At the r²SCAN+SOC level, cubic HfZrWIr in #216 shows a mean density of states in a window of roughly ±0.4 eV centred on EF of 0.758 states/eV per atom.
At the HSE06 level, rhombohedral In2Ga2BAs5 in #160 shows a mean density of states in a window of roughly ±0.4 eV centred on EF of 0.035 states/eV per atom.
According to evGW@r²SCAN, trigonal In2TeSe in #164 has a calculated largest gap near EF of 0.954 eV and a calculated E_gap (HOMO-LUMO) of 0.954 eV.
According to r2SCAN, orthorhombic BaLaSi2 in #63 has a lattice parameter a of 4.660 Å, a lattice parameter b of 14.86 Å, a c lattice constant of 6.756 Å, a density ρ of 4.718 g/cm3, an average nearest-neighbor distance of 2.880 Å and an average nearest-neighbor distance around Si (CN = 2) of 2.454 Å.
According to HSE06, the tetragonal TaNi4P2 (0 0 1) surface in #136 (thickness t = 7.0 Å) has a calculated band gap Eg of 0.00 eV.
According to HSE12, Sb incorporated on the Zn sublattice (Sb_Zn) in tetragonal BaZnSe2 in #84 (site fraction 1/8) has a calculated largest gap near EF of 1.300 eV, a calculated E_gap (HOMO-LUMO) of 1.300 eV, a total magnetization of the cell of 1 μB and a largest on-site spin moment of 0.330 μB.
According to r2SCAN, a (110) film of AuCu2Zn (~9 Å thick ({101} of the parent tetragonal lattice), outermost Au replaced by Hg) (remark: doubtful) has a mean density of states in a window of roughly ±0.2 eV centred on EF of 0.287 states/eV per atom.
Measurements on MnTe (P63mc) find an ionisation energy of 5 eV (film, UPS work function plus XPS valence-band maximum). At the PBEsol level, the wurtzite MnTe (11-20) surface in #186 (thickness t = 4.4 Å) (remark: not the ground state) shows an IP of 4.78 eV.
At the HISS level, triclinic NaLaS2O8 in #2 shows a calculated largest gap near EF of 8.747 eV and a calculated E_gap (HOMO-LUMO) of 8.747 eV.
According to MACE-MPA-0 (machine-learned potential), Nb incorporated on the Ta sublattice (Nb_Ta) in cubic Ba3Ta4O12 in #229 (site fraction 1/8) has an energy of substitution of 0.65 eV.
Measurements on ZnSe (F-43m) find an ionisation energy of 6.82 eV (vacuum-cleaved surface). According to r²SCAN+D3(BJ), the tetragonal ZnSe (0 0 1) surface in #136 (thickness t = 12.0 Å) has an IP of 5.97 eV.
According to r2SCAN, monoclinic Hf6Ta4Ga5Ge in #5 (pair in the middle configuration) has a mean density of states in a window of roughly ±0.4 eV centred on EF of 0.406 states/eV per atom and a pair interaction energy E_int (negative values indicate attraction) of 0.027 eV.
At the LDA level, monoclinic KYSiSe2S2 in #4 (remark: doubtful: it includes the strain energy of another functional's geometry) shows an E_mix (ref. KYSiS4 and KYSiSe4, both P21) of 2.951 meV atom⁻¹.
At the r2SCAN level, a neutral Nb vacancy (V_Nb) in tetragonal Ta2Nb2Mn in #139 (simulation box of 25 atoms) shows a mean density of states in a window of roughly ±0.4 eV centred on EF of 0.826 states/eV per atom.
At the LDA level, the (10-11) surface of Mg2PbF6 in P-31m (10.3 Å film) shows an IP of 7.72 eV.
According to PBEsol, the monoclinic Sr2PtZn (1 0 0) surface in #11 (thickness t = 11.5 Å) has an E_surf of 0.57 J/m2.
At the rev-vdW-DF2 level, a neutral Se vacancy (V_Se) (4-fold site) in rhombohedral Ag4Sn3Se8 in #166 (simulation box of 30 atoms) shows a mean density of states in a window of roughly ±0.4 eV centred on EF of 0.407 states/eV per atom.
At the HSE06 level, the (101) surface of Au2ZnAt4 in I-42m (5.7 Å film) shows a calculated band gap Eg of 3.08 eV.
According to TASK, vanadium incorporated on the Al sublattice in B2 NiAl (site fraction 1/16) has a mean density of states in a window of roughly ±0.4 eV centred on EF of 0.440 states/eV per atom, a spin polarization near EF of 7.18 %, a total magnetization of the cell of 2.235 μB and a largest on-site spin moment of 1.679 μB.
According to EAM (force field), tetragonal FePd2Cu in #139 has a volume per atom of 13.4 Å³/atom.
At the HSE06 level, Cd incorporated on the Al sublattice (Cd_Al) (next to 4 As) in orthorhombic GaAl3PAs3 in #38 (site fraction 1/18) (remark: doubtful: it includes the strain energy of another functional's geometry) shows an energy of substitution of 2.25 eV.
At the PET-OMAD-S (machine-learned potential) level, a neutral C vacancy (V_C) (next to 6 Ti) in trigonal TiNbAlC in #164 (32-atom host supercell, chemical potentials taken from the elemental phases) shows a formation energy E_f of 3.08 eV.
At the LDA level, Zn incorporated on the Co sublattice (Zn_Co) in tetragonal Co4PdSe8 in #119 (site fraction 1/8) shows a mean density of states in a window of roughly ±0.4 eV centred on EF of 0.699 states/eV per atom.
According to PBEsol, tetragonal MgBeSn2As4 in #82 has a volume per atom of 24.5 Å³/atom.